Computed values

compound & symmetry & functional & remark & magnetic moment [μB/atom] & experiment \\
\hline
Y$_{3}$Te$_{4}$ & R-3m, #166 & PBE & - & 0.0 & - \\
LiBe$_{2}$(BO$_{3}$)Cl$_{2}$ & R3, #146 & r2SCAN+rVV10 & - & 0.0 & - \\
CeReFeB$_{6}$ & Imm2, #44 & r2SCAN & - & 0.0 & - \\
Li$_{5}$TlS$_{4}$ & P-3m1, #164 & r2SCAN+rVV10 & - & 0.0 & - \\
CsCr2F6 & Imma & r2SCAN+U+rVV10 & the magnetic order is undecided & 0.8 & - \\
AgBa$_{2}$O$_{2}$Cl & R-3m, #166 & PBE & - & 0.0 & - \\
EuPt2Al2 & P4/nmm & r2SCAN & the magnetic order is undecided & 0.0 & - \\
BaTaS$_{3}$ & P6$_{3}$/mmc, #194 & HSEsol & - & 0.0 & - \\
CdHfO3 & R-3 & HSE06 & - & 0.0 & - \\
MnHfBr$_{6}$ & P-31c, #163 & r2SCAN+U+rVV10 & - & 0.0 & - \\
K14Co8O23 & Cm & r2SCAN+U & - & 0.0 & - \\
Al$_{3}$SiO$_{5}$N & P1, #1 & r2SCAN & - & 0.0 & - \\
Mn$_{2}$NbO$_{6}$ & P4$_{2}$/mnm, #136 & r2SCAN & - & 0.0 & - \\
AgCuO$_{2}$ & P2$_{1}$/c, #14 & r2SCAN & - & 0.0 & - \\
ErZnF$_{5}$ & P2$_{1}$/m, #11 & r2SCAN & 4f moments left out & 0.0 & - \\
U$_{3}$As$_{4}$ & R-3m, #166 & PBE & - & 0.0 & U3As4 (I-43d): net moment 0.793 μB/atom (at 4 K, from the magnetisation, on a single crystal) \\